- PbGe2SiO8 (No. 5): PBE lattice constant a 7.113 Å, lattice constant b 7.116 Å, lattice constant c 7.762 Å, β of the conventional cell 90.30 °
- NiHfO3 (No. 148), neutral V_Hf, relative to the pure elements, supercell of 40 atoms: r2SCAN (remark: doubtful: it includes the strain energy of another functional's geometry) defect formation energy 12.4 eV
- α-quartz SiO2 (No. 154): SevenNet-0+D3(BJ) (machine-learned potential) volume 13 Å³/atom; vs measured: volume 12.55 Å³/atom (diffraction)
- Ni2GeSi (No. 26), (010)-oriented surface, film thickness 11.5 Å: MACE-MPA-0 (machine-learned potential) surface energy 1.9 J/m2
- Sn3Se2S4 (No. 2): LDA (remark: doubtful) mean electron mass 0.30 m_e
- zinc-blende BP (F-43m), (110) surface, 8.0 Å film: r2SCAN (remark: doubtful: it includes the strain energy of another functional's geometry) surface energy 2.1 J/m2
- InSbTe3 (No. 160), nanosheet, number of layers: 1: LDA (remark: doubtful) ionization energy 5.1 eV
- W3MoTe7Se (No. 6), nanosheet, layer count 2: PBE+D3(BJ) mean distance to the nearest neighbour 2.712 Å, height between the outermost atoms 24.11 Å, mean spacing of the layers 13.42 Å
- In2PBr (No. 31), nanosheet, layer count 2: PBE+D3(BJ) mean distance to the nearest neighbour 2.663 Å, height between the outermost atoms 20.80 Å, mean spacing of the layers 11.30 Å
- fluorite-type CoSi2 (No. 225), (111)-oriented surface, film thickness 6.1 Å: PBE (remark: doubtful: it includes the strain energy of another functional's geometry) surface energy 1.4 J/m2
- AlIn2Ga3Sb6 (No. 157): PBE+D4 energy of formation -0.1 eV/atom
- Na6SiTe (No. 187): LDA density of states within about 0.2 eV of the Fermi level 0.231 states/eV per atom
- CrF2 (No. 14), (001)-oriented surface, film thickness 7.1 Å: r2SCAN (remark: doubtful: it includes the strain energy of another functional's geometry) surface energy 1.0 J/m2
- CuGaSe2 (P3m1), Al substituting for Ga, 1 in 9: PW91 density of states within about 0.4 eV of the Fermi level 0.174 states/eV per atom
- BeSiCTe (No. 160), nanosheet, layer count 2: LDA density of states within about 0.2 eV of the Fermi level 0.192 states/eV per atom
- Si4Ge3Sn (No. 6), neutral Si_i, 32-atom supercell, +0.75% in-plane biaxial strain, (100)-oriented in the ordered crystal's frame: PBE net spin moment of the cell 0.032 μB, largest spin moment on one atom 0.004 μB
- Zr2Ti2Si3Ge (P1), Sb substituting for Si (site 2 of 3), 1 in 12: PBEsol lattice constant a 3.711 Å, lattice constant b 5.192 Å, lattice constant c 7.315 Å, mean distance from the doped site to its 9 nearest neighbours 2.799 Å, change in volume per atom 1.935 %
- Pb2BrI3 (No. 156), neutral V_Br, calculated in a cell of 24 atoms: PBE+D3 net spin moment of the cell 1 μB, largest spin moment on one atom 0.305 μB
- PdNiSi2 (No. 25), (110)-oriented surface, film thickness 9.1 Å: LDA (remark: doubtful: it includes the strain energy of another functional's geometry) surface energy 1.1 J/m2
- CdHgZnSe3 (No. 156): PBE lattice constant a 4.288 Å, lattice constant c 10.56 Å, density 6.077 g/cm³, mean distance to the nearest neighbour 2.589 Å, shortest distance between two atoms 2.480 Å
- Y2ZnCu (No. 225): PW91 density of states within about 0.4 eV of the Fermi level 0.858 states/eV per atom
- Li4SSe (No. 166): PBE+D4 (remark: without LO-TO splitting) top optical phonon 424 cm-1
- Ge4Si3C (P3m1), (11-20) surface, 3.8 Å film: PBE surface energy 0.6 J/m2
- α-Pb3SO6, nanosheet, layer count 2: rev-vdW-DF2 mean distance to the nearest neighbour 1.883 Å, height between the outermost atoms 15.85 Å, mean spacing of the layers 7.925 Å